Calculated properties

When trigonal SnTiS4 in P3m1 (at 2 GPa) is calculated with PBE+D3(BJ), the lattice constant a is 3.502 Å, the unit cell dimension c is 11.09 Å, the ρ is 4.158 g cm⁻³, the ⟨d_NN⟩ is 2.484 Å, the shortest Ti–neighbor distance in the first coordination shell is 2.434 Å and the distance from Ti to its farthest first-shell neighbor is 2.441 Å.
When β-Ge3N4 is calculated with PBEsol, the lattice constant a is 8.051 Å, the unit cell dimension c is 3.082 Å, the ρ is 5.258 g cm⁻³ and the ⟨d_NN⟩ is 1.836 Å. In the lab, it shows a = 8.032 Å (powder diffraction). In the lab, Ge3N4 (rhombohedral, R-3) shows a density of 5.25 g/cm³ (pycnometry).
When cubic Mn3MgK4F12 in Im-3m is calculated with PBE+U, the lattice constant a is 8.417 Å.
When KCoMnAs2 in I-4m2 is calculated with PBEsol, the lattice constant a is 3.775 Å, the unit cell dimension c is 13.60 Å, the ρ is 5.189 g cm⁻³ and the ⟨d_NN⟩ is 2.534 Å.
When Mn4NiZn5 in Cmmm (+3% biaxial strain in the (001) plane) is calculated with PBEsol, the lattice constant a is 4.248 Å, the b-axis length is 21.20 Å, the unit cell dimension c is 2.794 Å, the ρ is 7.989 g cm⁻³, the ⟨d_NN⟩ is 2.514 Å and the shortest Mn–neighbor distance in the first coordination shell is 2.549 Å.
We ran PBE on beta-Si3N4 in P63/m and found that its lattice constant a is 7.665 Å, its unit cell dimension c is 2.927 Å, its ρ is 3.128 g cm⁻³, its ⟨d_NN⟩ is 1.745 Å and its minimum Si–neighbor distance d_min is 1.743 Å. In the lab, it shows a = 7.608, c = 2.911 Å (β) and a density of 3.1 g/cm³ (β, ceramic, hot-pressed).
We ran PBE+D3(BJ) on monoclinic BiSb3S2Te4 in Cm (+1.6% uniaxial strain along [100]) and found that its lattice constant a is 19.84 Å, its b-axis length is 4.161 Å, its unit cell dimension c is 7.185 Å, its ρ is 6.492 g cm⁻³, its ⟨d_NN⟩ is 2.889 Å and its shortest Bi–neighbor distance in the first coordination shell is 3.021 Å.
When ScGe2SbTe5 in P3m1 (-1.6% uniaxial strain along [1-100]) is calculated with rev-vdW-DF2, the lattice constant a is 4.168 Å, the unit cell dimension c is 17.14 Å, the ρ is 6.056 g cm⁻³, the ⟨d_NN⟩ is 2.913 Å, the shortest Sb–neighbor distance in the first coordination shell is 2.956 Å and the distance from Sb to its farthest first-shell neighbor is 3.265 Å.
When rhombohedral Si5CGe4 in R3m (+1% uniaxial strain along [0001]) is calculated with r²SCAN, the lattice constant a is 3.769 Å, the unit cell dimension c is 46.83 Å, the ρ is 3.831 g cm⁻³, the ⟨d_NN⟩ is 2.249 Å, the shortest C–neighbor distance in the first coordination shell is 1.909 Å and the distance from C to its farthest first-shell neighbor is 1.909 Å.
We ran PBE on tetragonal InAuMnZr in P4mm (+3% biaxial strain in the (110) plane) and found that its lattice constant a is 3.478 Å, its unit cell dimension c is 6.607 Å, its ρ is 9.525 g cm⁻³, its ⟨d_NN⟩ is 2.865 Å, its shortest In–neighbor distance in the first coordination shell is 2.926 Å and its distance from In to its farthest first-shell neighbor is 3.478 Å.
When epsilon-FeSi-type NiSi is calculated with PBE, the lattice constant a is 4.518 Å, the ρ is 6.248 g cm⁻³, the ⟨d_NN⟩ is 2.366 Å and the minimum Ni–neighbor distance d_min is 2.366 Å. In experiments on NiSi (B31 (MnP type), Pnma), the density is 5.86 g/cm³.
When cubic Co4NbTi in F-43m is calculated with PBE, the lattice constant a is 6.688 Å, the ρ is 8.361 g cm⁻³, the ⟨d_NN⟩ is 2.492 Å, the shortest Nb–neighbor distance in the first coordination shell is 2.774 Å and the distance from Nb to its farthest first-shell neighbor is 2.896 Å.
When Sn2Si in Imm2 (at 4 GPa) is calculated with PBEsol, the lattice constant a is 4.262 Å, the b-axis length is 12.80 Å, the unit cell dimension c is 6.049 Å, the ρ is 5.344 g cm⁻³, the ⟨d_NN⟩ is 2.574 Å and the mean distance d_avg of the 4 nearest atoms from the Sn site is 2.650 Å.
When Ga2CS in R3m is calculated with PBE, the lattice constant a is 3.511 Å, the unit cell dimension c is 18.65 Å, the ρ is 4.592 g cm⁻³, the ⟨d_NN⟩ is 2.085 Å, the shortest Ga–neighbor distance in the first coordination shell is 1.966 Å and the distance from Ga to its farthest first-shell neighbor is 2.057 Å.
When SnGeO2 in P4/nmm is calculated with rev-vdW-DF2, the lattice constant a is 3.730 Å, the unit cell dimension c is 9.223 Å, the ρ is 5.781 g cm⁻³, the ⟨d_NN⟩ is 2.165 Å, the shortest Sn–neighbor distance in the first coordination shell is 2.218 Å and the distance from Sn to its farthest first-shell neighbor is 2.218 Å.
When monoclinic LaBrCl2 in Pm (+3% uniaxial strain along [100]) is calculated with PBEsol, the lattice constant a is 7.726 Å, the b-axis length is 4.313 Å, the unit cell dimension c is 7.625 Å, the ρ is 4.356 g cm⁻³, the ⟨d_NN⟩ is 2.945 Å and the shortest La–neighbor distance in the first coordination shell is 2.895 Å.
We ran r²SCAN on tetragonal Zr2SrBaO6 in P4/mmm (+0.8% uniaxial strain along [001]) and found that its lattice constant a is 5.901 Å, its unit cell dimension c is 4.210 Å, its ρ is 5.701 g cm⁻³, its ⟨d_NN⟩ is 2.263 Å, its shortest Zr–neighbor distance in the first coordination shell is 2.086 Å and its distance from Zr to its farthest first-shell neighbor is 2.105 Å.
When MoReS3Se in P3m1 (-0.5% biaxial strain in the (0001) plane) is calculated with PBE+D3(BJ), the lattice constant a is 3.118 Å, the unit cell dimension c is 12.38 Å, the ρ is 7.290 g cm⁻³, the ⟨d_NN⟩ is 2.416 Å, the shortest Re–neighbor distance in the first coordination shell is 2.362 Å and the distance from Re to its farthest first-shell neighbor is 2.586 Å.
We ran PBEsol on rhombohedral AlCuAsCl in R3m (+1.2% biaxial strain in the (0001) plane) and found that its lattice constant a is 4.001 Å, its unit cell dimension c is 18.71 Å, its ρ is 3.858 g cm⁻³, its ⟨d_NN⟩ is 2.326 Å, its shortest Al–neighbor distance in the first coordination shell is 2.347 Å and its distance from Al to its farthest first-shell neighbor is 2.413 Å.
When orthorhombic W2SeTe3 in Imm2 (Imm2 order with 36% unlike pairs) is calculated with rev-vdW-DF2, the lattice constant a is 3.475 Å, the b-axis length is 28.01 Å, the unit cell dimension c is 6.007 Å, the ρ is 9.423 g cm⁻³ and the ⟨d_NN⟩ is 2.674 Å.
When orthorhombic Mo3W4 in Fmmm (-0.5% biaxial strain in the (001) plane) is calculated with PBEsol, the lattice constant a is 3.129 Å, the b-axis length is 4.436 Å, the unit cell dimension c is 31.21 Å, the ρ is 15.68 g cm⁻³, the ⟨d_NN⟩ is 2.715 Å and the shortest Mo–neighbor distance in the first coordination shell is 2.715 Å.
When orthorhombic Ni3CoSi8 in Cmmm (-1% uniaxial strain along [001]) is calculated with PBE, the lattice constant a is 7.646 Å, the b-axis length is 10.86 Å, the unit cell dimension c is 3.792 Å, the ρ is 4.849 g cm⁻³, the ⟨d_NN⟩ is 2.322 Å and the shortest Si–neighbor distance in the first coordination shell is 2.311 Å.
When orthorhombic Zr2Mn4Si5 in Ibam is calculated with PBE, the lattice constant a is 7.558 Å, the b-axis length is 15.84 Å and the unit cell dimension c is 5.058 Å.
When rhombohedral Li5NCl2 in R-3m is calculated with PBEsol, the lattice constant a is 3.605 Å, the unit cell dimension c is 28.36 Å, the ρ is 1.867 g cm⁻³, the ⟨d_NN⟩ is 2.178 Å, the shortest Li–neighbor distance in the first coordination shell is 1.907 Å and the distance from Li to its farthest first-shell neighbor is 2.540 Å.